Calculated properties

* orthorhombic NdScO$_3$ [Pnma]: r²SCAN0 (remark: 4f levels left out) calculated lowest direct bandgap 7.33 eV [experiment: NdScO3 (Pnma): band gap 5.52 eV (film, ellipsometry)]
* orthorhombic PbVO$_2$(SeO$_3$)F [Pbca]: DFT (LDA) calculated lowest direct bandgap 2.54 eV
* wurtzite ZnS [P63mc]: AM05 elastic tensor component C$_{33}$ 146 GPa, elastic tensor component C$_{44}$ 29.4 GPa, elastic tensor component C$_{66}$ 34.4 GPa [experiment: C33 140 GPa (single crystal, ultrasonic), C44 28.6 GPa, C66 32.4 GPa]
* orthorhombic PdS$_2$: optB86b-vdW formation enthalpy -0.31 eV/atom [experiment: formation enthalpy -81.2 kJ/mol (298 K)]